First-principles data

Formula  Symmetry  System  Theory  Remark  Result  experiment
Ga1 In1 S1 Se1  R3m  isolated sheet, 1-layer  PBE+D3(BJ)  -  mean distance to the nearest neighbour 2.514 Å; height between the outermost atoms 5.052 Å; lattice constant a 3.798 Å  -
ordered Ta₀.₂₅Nb₀.₇₅O₂  Cmmm  (010) facet, 10.5 Å slab  GGA-PBE  -  work function 3.77 eV  -
Au1 Cu1  -  (110)-oriented film, around 10 Å in thickness  LDA  doubtful  density of states within about 0.2 eV of the Fermi level 0.369 states/eV per atom  -
Bi1 Sb3 Te6  Cm  neutral Bi(Sb) center (site 2 of 3), 30-site supercell, all Δμ = 0 relative to the elemental phases  PBE+D3(BJ)  -  defect formation energy -0.21 eV  -
Mo4 S1 Se3 Te4  -  isolated sheet  GGA-PBE  doubtful  electron affinity 3.49 eV  -
Y2ScInN4  I-4m2  -  LDA  doubtful: it includes the strain energy of another functional's geometry  energy of formation -1.55 eV/atom  -
ordered Ge₀.₂₅Si₀.₇₅O₂  C2  neutral Fᵢ center, 24-atom host supercell  PBE+D3  -  net spin moment of the cell 1 μB; largest spin moment on one atom 0.210 μB  -
rhombohedral GeSe  R3m  isolated sheet, 2-layer stack  rev-vdW-DF2  doubtful  ionization energy 5.73 eV  GeSe (orthorhombic (GeS-type, Pnma)): ionisation energy 5.47 eV (photoemission)
CsCl-type RuAl  -  (110) facet, 12.6 Å slab  WC  doubtful: it includes the strain energy of another functional's geometry  surface energy 2.53 J/m2  -
As1 Ga2 In2 N2 P1  Pm  Si(N) center (site 2 of 4), 1 of 6 replaced  r2SCAN+rVV10  -  calculated gap between filled and empty levels 0.000 eV  -
ZrTi2N3  C2/m  (100) surface, 13.0 Å film  GGA-PBEsol  -  work function 2.53 eV  -
LiMgPdSn-type VFeCoSi  -  neutral Co(V) center, 32-site supercell, all Δμ = 0 relative to the elemental phases  GGA-PBEsol  doubtful: it includes the strain energy of another functional's geometry  defect formation energy 0.97 eV  -
Co2 Pd1 S4  Fd-3m  -  PET-OMat-S (machine-learned potential)  -  highest zone-centre vibration of the computed cell 395.1 cm⁻¹  -
otavite (CdCO₃)  R-3c  -  GGA-PBEsol  -  volume 11.5 Å³/atom  volume 11.39 Å³/atom (diffraction)
Mo2 W5  C2/m  (001) facet, 15.8 Å slab  GGA-PBE  -  work function 3.90 eV  -
PbSb2O6-type SrSb₂O₆  P-31m  -  HSE06@PBE  -  calculated smallest direct gap 4.878 eV  -
Ga5BP6  P3m1  neutral B-on-Ga antisite (site 2 of 5), 36-atom cell, from the pure elements  GGA-PBEsol  -  defect formation energy 0.63 eV  -
Mo1 O9 W2  P-3m1  -  GGA-PBE  doubtful: it includes the strain energy of another functional's geometry  energy of formation -2.11 eV/atom  -
Nb1 Sc1 Si2  Pmc2₁  neutral V(Si) center (next to 4 Nb, 3 Sc and 2 Si), 32-site supercell, all Δμ = 0 relative to the elemental phases  GGA-PBE  -  defect formation energy 2.33 eV  -
Mg1 O6 Ta2  P4₂/mnm  (100) facet, 7.2 Å slab  MACE-MPA-0 (machine-learned potential)  -  surface energy 0.99 J/m2  -
C1 N1 Nb2  P4/mmm  -  PET-OMAD-S (machine-learned potential)  -  volume 10.7 Å³/atom  -
Sc3Ga2N5  R-3m  -  r²SCAN  -  volume 10.6 Å³/atom  -
Ba1 Hf1 O2 S1  P4mm  Fe(Hf) center, 1 of 8 replaced  HSEsol  -  calculated gap between filled and empty levels 1.076 eV; net spin moment of the cell 4 μB; largest spin moment on one atom 3.197 μB  -
delafossite LaCuO₂  R-3m  (11-20) facet, 9.5 Å slab  GGA-PBEsol  -  calculated band gap 1.89 eV  -
ordered Sn₀.₂₅Ge₀.₃₇₅Si₀.₃₇₅  P1  neutral Ge(Si) center (next to 3 Ge and 1 Sn), 32-atom host supercell  HSE06@PBE  -  calculated widest gap near the Fermi level 0.694 eV; calculated gap between filled and empty levels 0.694 eV  -
ordered InSe₀.₅S₀.₅  P-3m1  isolated sheet, 2-layer stack  LDA  -  mean electron mass 0.16 m_e  -
Li6VBr7Cl  I4mm  -  rSCAN  -  net moment 0.20 μB/atom  -
As3 Bi2 Br3 In2  Cm  -  PET-OMAD-S+D3(BJ) (machine-learned potential)  -  lowest optical phonon at the zone centre (negative if imaginary) 30.89 cm⁻¹  -
Cd1 Hg1 Te3 Zn1  Cm  -  GLLB-SC  -  mean electron mass 0.04 m_e  -
CdZn2O3  P3m1  neutral Cd vacancy, 24-atom cell  GGA-PBE  -  mean outward shift of the defect site's first shell of neighbours 0.081 Å; largest shift of a host atom 0.176 Å  -
Al1 Cu1 Se2  Amm2  isolated sheet, 3-layer stack  GGA-PBE  -  calculated band gap 0.00 eV  bulk Al1 Cu1 Se2 (chalcopyrite, I-42d): band gap 2.67 eV
Ni1 Pd1 Si2  Pmmn  (010) facet, 6.6 Å slab  GGA-PBEsol  -  work function 4.85 eV  -